PBE+D3(BJ) run on TaSnSe₄ (space group P2/m), two-dimensional (2D) nanosheet, N = 2 layers finished: workfunction = 5.29 eV
DFT (PBEsol) run on tetragonal LaOCl finished: a = 4.076 Å, unit-cell parameter c = 6.843 Å, density = 5.560 g/cm3, mean distance to the closest neighbouring atom = 2.615 Å, shortest interatomic contact = 2.370 Å; vs expt.: a = 4.12, c = 6.882 Å (298 K, X-ray powder diffraction), density = 5.41 g/cm³
r2SCAN+SOC run on AgSe, (110)-cut slab, approximately 10 Å thick, with S on the outermost Se sites finished: DOS within ~0.2 eV of EF = 0.947 states/eV per atom
DFT-LDA run on Pd₆InPb (space group P4/mmm) finished: V/N = 15.7 Å^3/atom
DFT-LDA run on cubic double perovskite Sr₂ZnWO₆ finished: V/N = 12.1 Å^3/atom; vs expt.: volume = 12.59 Å³/atom (diffraction)
HSE06@PBE run on rhombohedral BiI₃, two-dimensional (2D) nanosheet, N = 2 layers finished: E_vac − E_VBM = 6.90 eV; vs expt.: BiI3 (R-3): ionisation energy = 6.3 eV (film, ultraviolet photoelectron spectroscopy)
SevenNet-0 (machine-learned potential) run on CrVO₄-III finished: V/N = 12.3 Å^3/atom; vs expt.: volume = 11.38 Å³/atom (diffraction)
PBE+D3(BJ) run on TaPtS₃Se (space group Pm), two-dimensional (2D) nanosheet, number of layers: 1 finished: mean distance to the closest neighbouring atom = 2.433 Å, geometric thickness (center to center of the outermost atoms) = 3.269 Å, a = 3.429 Å, b-axis lattice constant = 5.897 Å
DFT (PBEsol) run on CdMg3O4 (space group Amm2) finished: bulk modulus = 107 GPa
DFT (PBEsol) run on YFe₂Si₂ (space group I4/mmm), In_Si defect, 1 in every 10 substituted finished: energy of substitution = 2.87 eV
PET-OMat-S (machine-learned potential) run on EuIn₂As₂ (space group P6₃/mmc), Asᵢ⁰ defect, 30-atom supercell, referenced to the pure elements finished: formation enthalpy = 1.80 eV
r2SCAN meta-GGA run on In₃GaAl₂N₆ (space group P1), Nᵢ⁰ defect, 24-atom supercell finished: total magnetization of the cell = 1 μ_B, maximum spin magnetic moment on a single atom = 0.401 μ_B
DFT-LDA run on Ta₂Nb₄C₃ (space group Cm), Sn_Ta defect (site 2 of 2), 1 in every 6 substituted finished: a = 11.22 Å, b-axis lattice constant = 3.093 Å, unit-cell parameter c = 7.281 Å, ⟨d⟩ from the doped site to its 3 NNs = 2.414 Å, volumetric strain based on volume per atom = 0.827 %
r2SCAN meta-GGA run on NiFe (space group R-3m), (11-20) surface, 7.6 Å film finished: DOS within ~0.2 eV of EF = 0.869 states/eV per atom, spin polarization ratio near the Fermi energy = -68.02 %, maximum spin magnetic moment on a single atom = 3.173 μ_B
TPSS run on δ-H₄NBr(110) surface, 14.0 Å thin film (remark: doubtful: it includes the strain energy of another functional's geometry) finished: E_surf = 0.13 J m-2
DFT (PBEsol) run on LiAg₂ (space group P2/m) finished: ΔHf = -0.14 eV per atom
MACE-MPA-0 (machine-learned potential) run on Co₂PBr (space group P-6m2) finished: V/N = 15.2 Å^3/atom
SevenNet-0 (machine-learned potential) run on In₅AlN₆ (space group Cm), Sn_In defect (site 4 of 5), 1 in every 15 substituted finished: energy of substitution = 0.03 eV
LAK run on zinc-blende GaSb (space group F-43m), (110) surface, 6.5 Å film (remark: doubtful: so small a gap may close between the k-points) finished: calculated VBM–CBM gap = 0.09 eV; vs expt.: bulk GaSb (cubic, F-43m): band gap = 0.7 eV (300 K)
DFT (PBEsol) run on AgCuIn2S4 (space group I-4), (100) surface, 11.2 Å film finished: mean distance to the closest neighbouring atom = 2.320 Å, separation of the film's two opposite outermost atomic planes = 11.51 Å, shortest interatomic contact = 2.099 Å
DFT (PBE) run on Sc₅InN₆ (space group C2/m) finished: electron effective mass m* = 0.32 mₑ
DFT (PBEsol) run on Hf₂ZrSnO₈ (space group Pmmm), La_Hf defect (site 1 of 2), 1 in every 4 substituted (remark: doubtful) finished: calculated width of the largest electronic gap close to EF = 2.116 eV
MACE-MPA-0 (machine-learned potential) run on CsErSe₄ (space group P4/nbm) (remark: not the ground state) finished: ΔHf = -1.18 eV per atom
DFT (PBE) run on MnFeNi(11-20) surface (space group P3m1), 6.1 Å thin film (remark: doubtful: it includes the strain energy of another functional's geometry) finished: E_surf = 2.85 J m-2